monoclinic V4AlSiC2 (Pm), at 20 gigapascals by DFT-PBEsol -> calculated bandgap energy 0.00 eV
FePd (P63/mmc) by MACE-MPA-0 (machine-learned potential) -> average volume per atom 14.1 Å³ per atom
LuTiSeO6 (P312), at 4 GPa by revPBE (remark: doubtful: the average over energy may be far from the value at the Fermi level itself, and can even change the other way) -> average DOS within approximately ±0.2 eV of the Fermi level 0.486 states/eV per atom
orthorhombic Re3B (Cmcm) by PET-OMat-S (machine-learned potential) -> average volume per atom 12.6 Å³ per atom; vs measured: volume 12.21 Å³/atom (diffraction)
cubic TiPdSi (F-43m) by PBE+SOC -> shear modulus (VRH average) 56.62 GPa, Hill Young's modulus EH 150.3 GPa, elastic tensor component C11 190.5 GPa, elastic tensor component C12 122.8 GPa, elastic tensor component C44 79.87 GPa
tetragonal silver(I) perrhenate (I41/a) by PBEsol+U (remark: doubtful) -> orientationally averaged effective hole mass (harmonic average) 1.980 m0
rhombohedral SiGe2C (R3m) by DFT-r2SCAN -> average DOS within approximately ±0.2 eV of the Fermi level 0.252 states/eV per atom, mean magnitude of the group velocity on the Fermi surface 8.764 10⁵ m/s
tetragonal ordered Si0.5Sn0.5 (I-4m2) by MACE-MPA-0 (machine-learned potential) -> average volume per atom 21.7 Å³ per atom
monoclinic ordered NiGe0.25Si0.75 (Pm) by DFT-PBE -> ΔHf -0.44 eV per atom
orthorhombic Pb3HfTi2O9 (Cmmm) by SCAN (remark: doubtful) -> CBM effective mass 0.79 m0
hexagonal NbWSi (P-62m) by WC -> elastic tensor component C44 146.8 GPa, Poisson's ratio (Voigt–Reuss–Hill average) 0.286, aggregate compressional wave velocity VP 6.070 km/s, aggregate shear-wave velocity VS 3.323 km/s, ΘD (elastic) 444.1 K
CaLa2SnO6 (R-3), at 3 GPa by DFT-PBEsol -> a-axis lattice constant 5.903 Å, unit-cell parameter c 13.91 Å, calculated density 6.319 g/cc, average distance from each atom to its closest neighbor 2.133 Å, average distance from the La site to its 3 nearest neighbors 2.331 Å